Calculated properties

Task: estimate the HSE06 result for lanthanum gallium aluminum antimonide (LaGa$_{2}$AlSb$_{4}$) in C2/m, monoclinic.
Answer: density of states within about 0.2 eV of the Fermi energy 0.337 states/eV per atom

Q: What does HSE06 give for ScPd$_{2}$Zn intermetallic in P4/mmm, tetragonal?
A: The density of states within about 0.2 eV of the Fermi energy is 0.469 states/eV per atom and the average Fermi velocity is 4.922 10⁵ m/s.

Q: What does HSE06 give for V5Ni in P2/m?
A: The mean atomic volume is 12.5 Å³ per atom.

Q: What does PET-OMat-S+D3(BJ) (machine-learned potential) give for magnesium cadmium mercury sulfide (Mg$_{2}$CdHg$_{4}$S$_{7}$) in R3m, rhombohedral?
A: The formation energy per atom is -0.63 eV per atom.

Q: What does r²SCAN give for Mo2O3 in R-3c?
A: The mean atomic volume is 10.4 Å³ per atom.

Q: What does PBEsol give for Mg$_{3}$Cd$_{3}$Se$_{2}$Te$_{4}$ in P3m1, trigonal (+1% biaxial strain in (0001), no Poisson relaxation)?
A: The softest optical mode frequency at q = 0 (negative if unstable) is 20.76 1/cm.

Q: What does PBEsol give for lanthanum copper arsenide (LaCuAs) in P6$_{3}$/mmc, hexagonal (in the LaAgAs lattice)?
A: The calculated E$_{gap}$ is 0.00 eV.

Task: estimate the PBEsol result for Cs$_{2}$KRbCa$_{4}$Sb$_{4}$ in I4mm, tetragonal.
Answer: highest phonon frequency at q = 0 for the cell used in the calculation 222.0 1/cm, ΔH$_{mix}$ relative to CsRbCa$_{2}$Sb$_{2}$ (P4mm) and CsKCa$_{2}$Sb$_{2}$ (P4mm) 0.098 meV/atom, G$_{H}$ 8.95 GPa, polycrystalline Young's modulus (Hill) 23.21 GPa, Poisson's ratio (Voigt–Reuss–Hill average) 0.296 and polycrystalline longitudinal sound velocity 2.949 km/s

Task: estimate the HSE06 result for beryllium zinc sulfide (BeZnS$_{2}$) in I-42d, tetragonal.
Answer: calculated smallest valence-to-conduction band gap at the same k-point 4.153 eV and harmonic mean of the directional hole effective masses 0.446 mₑ

Task: estimate the r²SCAN result for copper mercury gallium telluride (CuHg$_{2}$GaTe$_{4}$) in Cm, monoclinic (remark: without LO-TO splitting).
Answer: highest Γ-point phonon frequency 197 1/cm

Q: What does r²SCAN give for barium iron rhodium phosphide (BaFeRhP$_{2}$) in I-4m2, tetragonal?
A: The mass density is 6.289 g/cm3, the mean nearest-neighbor separation is 2.489 Å, the cell parameter a is 3.875 Å, the length of lattice vector c is 12.59 Å and the ⟨d$_{NN}$⟩ (Fe site, 4-fold coordination) is 2.268 Å.

In the lab, AlP (sphalerite, F-43m) shows a formation enthalpy of -166.6 kJ/mol, or -0.8633 eV/atom.
Task: estimate the PBEsol result for rock-salt AlP in Fm-3m.
Answer: formation energy per atom -0.37 eV per atom

Task: estimate the PET-OMat-S (machine-learned potential) result for magnesium mercury zinc telluride (MgHg$_{2}$ZnTe$_{4}$) in I-42m, tetragonal.
Answer: mean atomic volume 34.3 Å³ per atom

Task: estimate the r²SCAN result for TiZrSn$_{2}$Bi$_{2}$ intermetallic in P4mm, tetragonal.
Answer: formation energy per atom -0.27 eV per atom

In experiments on CoSc2 (I4/mcm), the formation enthalpy is -80.2 kJ/mol (give or take 0.02, by direct synthesis calorimetry).
Task: estimate the HSE06 result for CoSc$_{2}$ intermetallic in I4/mcm, tetragonal.
Answer: formation energy per atom -0.06 eV per atom

Task: estimate the PET-MAD-S 1.6 (machine-learned potential) result for La$_{4}$ZnIn intermetallic in P4/mmm, tetragonal.
Answer: bulk elastic modulus 22 GPa

Task: estimate the r²SCAN result for magnesium lead sulfide (Mg$_{2}$PbS$_{3}$) in P-3m1, trigonal (remark: without LO-TO splitting).
Answer: highest Γ-point phonon frequency 351 1/cm

In experiments on MgTa2O6 (P42/mnm), the volume is 11.38 Å³/atom (diffraction).
Q: What does r2SCAN-L give for MgTa$_{2}$O$_{6}$ (magnesium tantalate) in Imm2, orthorhombic?
A: The mean atomic volume is 12.1 Å³ per atom.

Q: What does PBEsol give for cadmium tin selenide (CdSnSe) in P3m1, trigonal?
A: The θ$_{D}$^el is 190.3 K.

Task: estimate the SevenNet-l3i5 (machine-learned potential) result for indium yttrium gallium silicide (In$_{2}$Y$_{6}$Ga$_{3}$Si) in I4mm, tetragonal.
Answer: formation energy per atom -0.60 eV per atom

Q: What does r²SCAN give for Hf2N in I41/amd?
A: The formation energy per atom is -1.32 eV per atom.

Q: What does r²SCAN give for Y$_{3}$TeS$_{2}$ in P-3m1, trigonal?
A: The mass density is 5.360 g/cm3, the mean nearest-neighbor separation is 2.809 Å, the cell parameter a is 4.045 Å, the length of lattice vector c is 10.02 Å and the ⟨d$_{NN}$⟩ (Y site, 6-fold coordination) is 2.879 Å.

Q: What does r²SCAN give for scandium thallium selenide (ScTlSe$_{2}$) in P6$_{3}$/mmc, hexagonal?
A: The mean atomic volume is 26.2 Å³ per atom.

Task: estimate the PBEsol result for Ga2PAs in Cm (remark: doubtful).
Answer: relative permittivity ε$_{r}$ (electronic contribution, averaged over directions) 11.58 and polarization-averaged long-wavelength refractive index 3.403

Q: What does r2SCAN+D3(BJ) give for ZrNI in P4/nmm (remark: without LO-TO splitting)?
A: The highest Γ-point phonon frequency is 671 1/cm.

Measurements on unstrained BiFeO3 (R3c) find a volume of 12.36 Å³/atom (296 K, diffraction).
Task: estimate the PBEsol result for rhombohedral bismuth ferrite in R3c, rhombohedral (-1.5% strain applied along the [0001] axis).
Answer: mean atomic volume 12.0 Å³ per atom

Q: What does PET-OMat-S (machine-learned potential) give for barium zirconium manganese oxide (Ba$_{2}$ZrMnO$_{6}$) in Fm-3m, cubic (remark: not the ground state)?
A: The softest optical mode frequency at q = 0 (negative if unstable) is 123.5 1/cm.

When Ga2AlN3 (alloy, P63mc) is measured, the band gap is 4.09 eV (film, photoluminescence peak).
Task: estimate the HSE06 result for gallium aluminum nitride (Ga$_{2}$AlN$_{3}$) in I-4m2, tetragonal (-2.25% biaxial strain in (110), no Poisson relaxation).
Answer: calculated smallest valence-to-conduction band gap at the same k-point 4.083 eV

Q: What does MACE-MPA-0 (machine-learned potential) give for Heusler HfCo2Sn in Fm-3m?
A: The formation energy per atom is -0.39 eV per atom.

Q: What does r²SCAN give for InGa$_{5}$P$_{3}$As$_{3}$ in P3m1, trigonal?
A: The mean atomic volume is 22.4 Å³ per atom.

Task: estimate the rev-vdW-DF2 result for ζ′-Au$_{5}$Sn (at 20 GPa).
Answer: density of states within about 0.2 eV of the Fermi energy 0.248 states/eV per atom

Q: What does RS-DDH give for ordered InSe$_{0.75}$S$_{0.25}$ in R3m, rhombohedral (-1% strain applied along the [11-20] axis)?
A: The calculated E$_{gap}$ is 1.37 eV.